First-principles data

Crystal  Symmetry  System  Method  EA [eV]  experiment
(010)-oriented Ba3Nb2O2(PO4)4 surface  P-1  outermost layer a half layer of BaO2, subsurface O, from the bulk band edges  r2SCAN meta-GGA  2.91  -
calcium molybdate (CaMoO4)  C2/m  (001) slab, outermost layer 2 O, subsurface Ca, from the bulk band edges  r2SCAN meta-GGA  3.02  -
RuGa3  P42/mnm  (100) surface, ending in 2 Ga over RuGa2, from the bulk band edges  HSE06 hybrid DFT  3.70  -
(10-11)-oriented CaMg2As2 surface  P-3m1  outermost layer Mg, subsurface As, from the bulk band edges  HSE06 hybrid DFT  2.14  -
Ba2P7Br  P21/m  (100) surface, ending in Ba over Br, from the bulk band edges  HSE06 hybrid DFT  2.02  -
(001)-oriented CuV3O8 surface  P-1  outermost layer Cu, subsurface O, from the bulk band edges  r2SCAN meta-GGA  5.52  -
(110)-oriented Cu2MgSnTe4 surface  I-4  outermost layer Te, subsurface CuMg, from the bulk band edges  r2SCAN+rVV10  5.04  -
(100)-oriented alpha-germanium monoselenide surface  Pnma  outermost layer Ge, subsurface Se, from the bulk band edges  HSE06 hybrid DFT  3.62  GeSe (Pnma): electron affinity 4.27 eV (ionisation energy less the band gap)